First-principles data

[AM05+U] tetragonal Hf2ZrTiO8 in P-4m2, at 1.5 GPa: computed smallest direct gap = 2.667 eV
[DFT-PBEsol] rhombohedral Zn2AsI in R3m, -1% biaxial strain in the (0001) plane: energy relative to the unstrained cell = 2.267 meV/atom, mean in-plane stress, positive in tension = -1.272 GPa
[PET-MAD-S 1.6 (machine-learned potential)] PtPd3Si4 in Pm, +3.6% biaxial strain in the (010) plane: volume = 15.1 Å³/atom
[DFT-PBEsol] MnBr2, ultrathin sheet, +0.5% biaxial strain in its plane: lowest optical phonon at the zone centre (negative if imaginary) = 86.49 cm⁻¹
[DFT-PBE] Li4Mg2PbSn in R-3m, +1.5% uniaxial strain along [0001]: mean transverse strain = -0.062 %
[DFT-PBE] orthorhombic CoMnAs2 in Pmn21, at 16 GPa: volume = 12.6 Å³/atom
[DFT-PBEsol] orthorhombic NbMoV2O8 in Pmmm: density of states within about 0.4 eV of the Fermi level = 0.545 states/eV per atom, spin polarisation near the Fermi level = 54.63 %, largest spin moment on one atom = 1.486 μB
[DFT-PBEsol] BiSb3Se4Te2, ultrathin sheet, -0.8% biaxial strain in its plane: electron affinity = 4.79 eV
[DFT-PBEsol] orthorhombic ordered Si0.5Ge0.25Sn0.25 in Pmm2, +3% shear strain between [100] and [001]: energy relative to the unstrained cell = 3.557 meV/atom, shear stress = 1.599 GPa
[DFT-PBEsol] orthorhombic TiMoB4 in Pmmm: density of states within about 0.2 eV of the Fermi level = 0.336 states/eV per atom
[PBE+D3(BJ)] monoclinic InS in C2/m, -1% biaxial strain in the (001) plane: lattice constant a = 11.57 Å, lattice constant b = 3.933 Å, lattice constant c = 4.341 Å, density = 5.289 g/cm³, mean distance to the nearest neighbour = 2.552 Å, shortest distance from In to its first shell of neighbours = 2.552 Å; vs measured: unstrained InS (Pnnm): density = 5.18 g/cm³
[DFT-PBE] orthorhombic tridymite (SiO2) in C2221, +0.8% uniaxial strain along [100]: energy relative to the unstrained cell = 0.189 meV/atom, uniaxial stress, positive in tension = 0.492 GPa
[DFT-r2SCAN] rutile IrO2, -3% uniaxial strain along [110] (remark: without LO-TO splitting): highest zone-center phonon frequency = 827 cm-1; vs measured: unstrained IrO2 (rutile, P42/mnm): highest zone-centre phonon = 752 cm⁻¹ (Raman scattering)
[PBE+D3(BJ)] monoclinic ReWS4 in Pm, +3% uniaxial strain along [100], other dimensions held: mean distance to the nearest neighbour = 2.396 Å, shortest distance from Re to its first shell of neighbours = 2.382 Å, longest distance from Re to its first shell of neighbours = 2.412 Å
[DFT-PBEsol] 14H-SiC: volume = 10.3 Å³/atom; vs measured: volume = 10.35 Å³/atom (diffraction)
[SCAN] TiO in P-6m2 (remark: doubtful): density of states within about 0.2 eV of the Fermi level = 0.024 states/eV per atom
[GFN1-xTB (tight binding)] PdNi3Si4 in Pm, +3% biaxial strain in the (001) plane (remark: doubtful: it relaxed to a cell whose proportions differ from the given one's by over 8%): energy relative to the unstrained cell = 8.633 meV/atom, mean in-plane stress, positive in tension = 3.292 GPa
[rev-vdW-DF2] hexagonal GeZnSSe in P-6m2: computed smallest direct gap = 0.539 eV
[DFT-PBE] cubic YFeNi4C8 in F-43m, on the lattice of YFeNi4O8: density of states within about 0.4 eV of the Fermi level = 0.459 states/eV per atom
[revPBE] Heusler MnNi2Sn in Fm-3m: net magnetic moment = 0.99 μB/atom; vs measured: saturation moment per atom = 0.995 μB (L2_1 Heusler)
[DFT-r2SCAN] monoclinic Li3Co2NiO6 in C2/m, +1.6% biaxial strain in the (001) plane (remark: doubtful: the run may have ended in a false, metastable or unconverged electronic or spin state): density of states within about 0.4 eV of the Fermi level = 0.723 states/eV per atom, spin polarisation near the Fermi level = -4.33 %, largest spin moment on one atom = 2.659 μB
[DFT-r2SCAN] rhombohedral Sc4Al3N7 in R-3m, -4.5% biaxial strain in the (0001) plane: lattice constant a = 2.924 Å, lattice constant c = 52.99 Å, density = 4.555 g/cm³, mean distance to the nearest neighbour = 2.080 Å, shortest distance from Al to its first shell of neighbours = 2.033 Å, longest distance from Al to its first shell of neighbours = 2.034 Å
[AM05] hexagonal NbAl5 in P6322, -0.8% uniaxial strain along [0001]: computed band gap = 0.00 eV
[DFT (LDA)] tetragonal Zr2AgCuSi4 in P-4m2: computed band gap = 0.00 eV